Simulation summary

Calculations on Bi2S3 [R-3m, no. 166] (+1.5% equibiaxial strain in (0001)) with r2SCAN+D3(BJ) (remark: without LO-TO splitting) yield a maximum zone-center phonon frequency (no LO-TO splitting) of 261 cm-1. With PBEsol, we obtain for BaMg2P2 [P-3m1, no. 164] (remark: without LO-TO splitting) a maximum zone-center phonon frequency (no LO-TO splitting) of 302 cm-1. With PBE+D3(BJ), we obtain for In3GaSe2S2 [P3m1, no. 156] (1.5 GPa) (remark: without LO-TO splitting) a maximum zone-center phonon frequency (no LO-TO splitting) of 291 cm-1. With SevenNet-0 (machine-learned potential), we obtain for AuInAl [F-43m, no. 216] (remark: without LO-TO splitting) a maximum zone-center phonon frequency (no LO-TO splitting) of 159 cm-1. With PBEsol, we obtain for Ga-I (-1.2% equibiaxial strain in (001)) (remark: without LO-TO splitting) a maximum zone-center phonon frequency (no LO-TO splitting) of 245 cm-1. When unstrained Ga (Cmce) is measured, the highest zone-centre phonon is 246 cm⁻¹ (Raman scattering). Calculations on hexagonal Li3P (+1% equibiaxial strain in (11-20)) with r2SCAN (remark: without LO-TO splitting) yield a maximum zone-center phonon frequency (no LO-TO splitting) of 479 cm-1. With r2SCAN+rVV10, we obtain for TaSnS4 [P-6m2, no. 187] (remark: without LO-TO splitting) a maximum zone-center phonon frequency (no LO-TO splitting) of 392 cm-1. Calculations on SiGe [Cm, no. 8] (+0.8% equibiaxial strain in (010)) with Tersoff (force field) (remark: without LO-TO splitting) yield a maximum zone-center phonon frequency (no LO-TO splitting) of 504 cm-1. As measured, Si0.5Ge0.5 (diamond-type random alloy, Fd-3m) has a highest zone-centre phonon of 490 cm⁻¹ (film, 300 K, Raman scattering). With SevenNet-0 (machine-learned potential), we obtain for MgPdO2 [Pmna] (remark: without LO-TO splitting) a maximum zone-center phonon frequency (no LO-TO splitting) of 562 cm-1. Calculations on diamond (C) with PET-OMAD-S (machine-learned potential) (remark: without LO-TO splitting) yield a maximum zone-center phonon frequency (no LO-TO splitting) of 1272 cm-1. When it is measured, the highest zone-centre phonon is 1332 cm⁻¹ (diamond, single crystal, Raman). With PET-OMat-S+D3(BJ) (machine-learned potential), we obtain for Ba2ZrSnO6 [P4/mmm, no. 123] (+1% equibiaxial strain in (001)) (remark: without LO-TO splitting) a maximum zone-center phonon frequency (no LO-TO splitting) of 704 cm-1. Calculations on NiAg2O4 [I41/a, no. 88] with PET-OMAD-S (machine-learned potential) (remark: without LO-TO splitting) yield a maximum zone-center phonon frequency (no LO-TO splitting) of 595 cm-1. Calculations on CaSO4 [F-43m] with PBE (remark: without LO-TO splitting) yield a maximum zone-center phonon frequency (no LO-TO splitting) of 1070 cm-1. In experiments on CaSO4 (Cmcm), the highest zone-centre phonon is 1160 cm⁻¹ (Raman). With LDA, we obtain for AsSbSeTe2 [R3m, no. 160] (remark: without LO-TO splitting) a maximum zone-center phonon frequency (no LO-TO splitting) of 202 cm-1. Calculations on SnWO5 [I4mm, no. 107] with PET-OMAD-S+D3(BJ) (machine-learned potential) (remark: without LO-TO splitting) yield a maximum zone-center phonon frequency (no LO-TO splitting) of 1023 cm-1. Calculations on Hg2SSe [R3m] with PET-OMat-S (machine-learned potential) (remark: without LO-TO splitting) yield a maximum zone-center phonon frequency (no LO-TO splitting) of 225 cm-1. Calculations on BaCaTi2O6 [Pmm2] with PBE (remark: without LO-TO splitting) yield a maximum zone-center phonon frequency (no LO-TO splitting) of 710 cm-1. Calculations on TiIrSi2 [P4/mmm, no. 123] with MACE-MPA-0 (machine-learned potential) (remark: doubtful: it relaxed to a cell whose proportions differ from the given one's by over 8%; without LO-TO splitting) yield a maximum zone-center phonon frequency (no LO-TO splitting) of 295 cm-1. With PBE, we obtain for LaLuO2S [P3m1] (+1.5% biaxial strain in the (0001) plane, other dimensions held) (remark: without LO-TO splitting) a maximum zone-center phonon frequency (no LO-TO splitting) of 674 cm-1. Calculations on vacancy-ordered double perovskite Cs2PtCl6 (uniaxial [111] strain of +1%, laterally clamped) with PBEsol (remark: without LO-TO splitting) yield a maximum zone-center phonon frequency (no LO-TO splitting) of 333 cm-1. As measured, unstrained Cs2PtCl6 (Fm-3m) has a highest zone-centre phonon of 335 cm⁻¹ (powder, Raman). With SevenNet-l3i5 (machine-learned potential), we obtain for KMgH3 [Pm-3m] (+1.5% biaxial strain in the (001) plane, other dimensions held) (remark: without LO-TO splitting) a maximum zone-center phonon frequency (no LO-TO splitting) of 896 cm-1. With PET-OMat-S+D3(BJ) (machine-learned potential), we obtain for InGaSb2 [P3m1, no. 156] (remark: without LO-TO splitting) a maximum zone-center phonon frequency (no LO-TO splitting) of 200 cm-1. Calculations on Ge2SiC [Pmm2, no. 25] (+2% [010] uniaxial strain) with PBE (remark: without LO-TO splitting) yield a maximum zone-center phonon frequency (no LO-TO splitting) of 740 cm-1. With PBE, we obtain for ScNbO4 [Cmmm] (remark: without LO-TO splitting) a maximum zone-center phonon frequency (no LO-TO splitting) of 773 cm-1.